formula, symmetry, system, theory, remark, result, measured
Ta4VN5, P-6m2, +0.8% biaxial strain in the (0001) plane, DFT-PBEsol, -, DOS within ~0.2 eV of EF 0.075 states/eV per atom; strain energy 3.161 meV/atom; average in-plane stress (σxx + σyy)/2 (tensile > 0) 6.287 GPa, -
rhombohedral CrNi3, "R-3m, #166", "under biaxial strain of -3.6% in the (0001) plane, other dimensions fixed", DFT-PBE, -, DOS within ~0.2 eV of EF 1.374 states/eV per atom; mean magnitude of the group velocity on the Fermi surface 2.684 10⁵ m/s; electron spin polarization in an energy window around EF -26.59 %; largest on-site spin moment 0.398 Bohr magnetons; strain energy 54.58 meV/atom; average in-plane stress (σxx + σyy)/2 (tensile > 0) -23.83 GPa, -
Li4CuF5, I4/mmm, -, DFT-r2SCAN, -, DOS within ~0.2 eV of EF 0.051 states/eV per atom, -
NiHf2, Fm-3m, -, DFT-PBE, -, DOS within ~0.2 eV of EF 1.554 states/eV per atom; mean magnitude of the group velocity on the Fermi surface 2.672 10⁵ m/s, -
trigonal AgAu2InSn, "P3m1, #156", external pressure of 2 GPa, DFT-r2SCAN, -, DOS within ~0.2 eV of EF 0.309 states/eV per atom, -
hcp Cu, -, starting from hexagonal close packing, DFT-PBEsol, -, DOS within ~0.2 eV of EF 0.340 states/eV per atom; mean magnitude of the group velocity on the Fermi surface 9.401 10⁵ m/s, -
tetragonal As2BaMn2, "I4/mmm, #139", external pressure of 20 GPa, SCAN, -, DOS within ~0.2 eV of EF 0.477 states/eV per atom; electron spin polarization in an energy window around EF -7.39 %; largest on-site spin moment 2.192 Bohr magnetons, "As2BaMn2 (ThCr2Si2 type, I4/mmm) at ambient pressure: ordered moment = 3.9 μB (for Mn)"
rhombohedral GeNi4Si3, "R3, #146", "under biaxial strain of -2.25% in the (10-10) plane, other dimensions fixed", DFT (LDA), -, DOS within ~0.2 eV of EF 0.333 states/eV per atom, -
monoclinic CoMn2Ni, "P2/m, #10", ε_biax = +1.2% in the (001) plane, DFT-PBEsol, -, DOS within ~0.2 eV of EF 1.690 states/eV per atom; mean magnitude of the group velocity on the Fermi surface 2.486 10⁵ m/s; strain energy 5.892 meV/atom; average in-plane stress (σxx + σyy)/2 (tensile > 0) 7.408 GPa, -
HfSeTe, P-6m2, on the lattice of MoSeTe, DFT (LDA), -, DOS within ~0.2 eV of EF 0.659 states/eV per atom, -
tetragonal Al2CuNi2, "I4/mmm, #139", -, DFT-r2SCAN, -, DOS within ~0.2 eV of EF 0.398 states/eV per atom, -
Fe2Co3Ni3, P-4m2, -, DFT-r2SCAN, -, DOS within ~0.2 eV of EF 0.663 states/eV per atom; electron spin polarization in an energy window around EF -61.58 %; largest on-site spin moment 3.032 Bohr magnetons, -
trigonal BiPTe, "P3m1, #156", -, optB88-vdW, -, DOS within ~0.2 eV of EF 0.055 states/eV per atom, -
tetragonal AlCuNi, "I-4m2, #119", -, DFT-PBE, -, DOS within ~0.2 eV of EF 0.554 states/eV per atom; mean magnitude of the group velocity on the Fermi surface 6.956 10⁵ m/s, -
monoclinic Co3Ge2PtSi2, "Pm, #6", "+2% strain along [001], no Poisson relaxation", DFT-PBEsol, -, DOS within ~0.2 eV of EF 0.396 states/eV per atom; strain energy 4.290 meV/atom; axial stress under uniaxial loading (tensile positive) 5.411 GPa, -
NbMo3N4, P-6m2, +2% biaxial strain in the (10-10) plane, DFT-PBE, -, DOS within ~0.2 eV of EF 0.361 states/eV per atom, -
trigonal Ga2O5Sn2, "P-3m1, #164", at the lattice parameters of Ge2Ga2O5, vdW-DF-cx, doubtful, DOS within ~0.2 eV of EF 0.135 states/eV per atom, -
hexagonal CuS3Sc2Se, "P-6m2, #187", uniaxial strain ∥ [11-20]: -1.5%, PBE+D3(BJ), -, DOS within ~0.2 eV of EF 0.324 states/eV per atom; electron spin polarization in an energy window around EF -42.77 %; largest on-site spin moment 0.145 Bohr magnetons; strain energy 1.316 meV/atom; axial stress under uniaxial loading (tensile positive) -1.364 GPa, -
NiAuSn8, C222, -1.2% biaxial strain in the (100) plane, DFT-PBE, -, DOS within ~0.2 eV of EF 0.372 states/eV per atom, -
tetragonal FH2Tl, "P4/mmm, #123", -, DFT-PBEsol, -, DOS within ~0.2 eV of EF 0.092 states/eV per atom, -
tetragonal Hf2N3V, "I4/mmm, #139", -, DFT-PBEsol, doubtful, DOS within ~0.2 eV of EF 0.498 states/eV per atom, -
orthorhombic AgCuHg, "Imma, #74", -, r2SCAN+rVV10, -, DOS within ~0.2 eV of EF 0.286 states/eV per atom, -
orthorhombic GePdPtSi, "Pmn21, #31", -, DFT-PBEsol, -, DOS within ~0.2 eV of EF 0.246 states/eV per atom, -
rock-salt NTi, -, uniaxial strain ∥ [111]: -0.8%, DFT-PBE, -, DOS within ~0.2 eV of EF 0.424 states/eV per atom; mean magnitude of the group velocity on the Fermi surface 7.001 10⁵ m/s; strain energy 0.787 meV/atom; axial stress under uniaxial loading (tensile positive) -3.270 GPa, -